{"formula": "cubic CuIn2", "sg": "Fm-3m, No. 225", "xc": "rMS-RPBEl", "volume [Å³/atom]": 21}
{"formula": "trigonal As2LaLi3", "sg": "P-3m1, No. 164", "xc": "LC-ωPBE", "volume [Å³/atom]": 19}
{"formula": "orthorhombic Ni2O4Pd", "sg": "Cmmm, No. 65", "xc": "r²SCAN", "remark": "not the ground state", "volume [Å³/atom]": 11}
{"formula": "Si3Ge7", "sg": "R3m", "xc": "HSE", "volume [Å³/atom]": 22}
{"formula": "ZrAuAl", "sg": "P63/mmc", "case": "-1.5% uniaxial strain along [11-20]", "xc": "BEEF-vdW", "volume [Å³/atom]": 19}
{"formula": "In4BiSb2Se", "sg": "I-42m", "xc": "GGA-PBEsol", "volume [Å³/atom]": 35}
{"formula": "triclinic Ge3O4Sn", "sg": "P1, No. 1", "case": "under biaxial strain of +1.5% in the (001) plane", "xc": "rVV10", "volume [Å³/atom]": 18}
{"formula": "orthorhombic Al2OS7W2", "sg": "Imm2, No. 44", "xc": "GGA-PBEsol", "volume [Å³/atom]": 17}
{"formula": "sodalite-type tetracalcium trialuminate", "xc": "HSE12s", "volume [Å³/atom]": 15, "expt.": "volume 15.12 Å³/atom (diffraction)"}
{"formula": "Ag6BiSb", "sg": "Pmm2", "xc": "LDA", "volume [Å³/atom]": 19}
{"formula": "Sc3Sb2", "sg": "R-3m", "xc": "r²SCAN", "volume [Å³/atom]": 26}
{"formula": "rhombohedral BiNaSeTe", "sg": "R3m, No. 160", "xc": "mBEEF", "volume [Å³/atom]": 30}